| Formula | Symmetry | Case | Functional | Result | measured |
|---|---|---|---|---|---|
| CoTe (cobalt(II) telluride) | P63/mmc | cell parameters taken from CrTe | PBEsol | DOS within ~0.2 eV of EF 1.173 states/eV per atom; mean magnitude of the group velocity on the Fermi surface 2.636 10⁵ m/s; DOS spin polarization near EF -38.45 %; max. atomic spin moment ms 0.884 μ_B | - |
| Nb-Ag compound Nb2Ag | Fmmm | cell parameters taken from Nb2Cu | r2SCAN | DOS within ~0.2 eV of EF 0.605 states/eV per atom; mean magnitude of the group velocity on the Fermi surface 5.416 10⁵ m/s | - |
| FeAl | Pm-3m | - | WC+SOC | DOS within ~0.2 eV of EF 1.103 states/eV per atom; mean magnitude of the group velocity on the Fermi surface 3.061 10⁵ m/s; max. atomic spin moment ms 0.728 μ_B | ordered moment = 0 μB (for Fe) |
| hafnium zirconium germanide HfZrGe | P4/nmm | - | PBEsol | DOS within ~0.2 eV of EF 0.614 states/eV per atom; G_VRH 60.19 GPa; modulus of elasticity (Hill average) 156.2 GPa; elastic modulus C11 168.6 GPa; elastic modulus C12 123.3 GPa; elastic modulus C13 74.69 GPa | - |
| Zr-Ti-Ga compound Zr4TiGa | P4/mmm | - | r2SCAN+SOC | DOS within ~0.2 eV of EF 1.056 states/eV per atom | - |
| Y-Rh-Pd-In compound YRhPdIn | F-43m | - | LAK | DOS within ~0.2 eV of EF 0.635 states/eV per atom; mean magnitude of the group velocity on the Fermi surface 5.093 10⁵ m/s | - |
| scandium hafnium nitride Sc2HfN | Immm | - | WC | DOS within ~0.2 eV of EF 0.832 states/eV per atom; mean magnitude of the group velocity on the Fermi surface 2.750 10⁵ m/s | - |
| TaWS3Te | P3m1 | - | HSE06+D3(BJ) | DOS within ~0.2 eV of EF 0.341 states/eV per atom | - |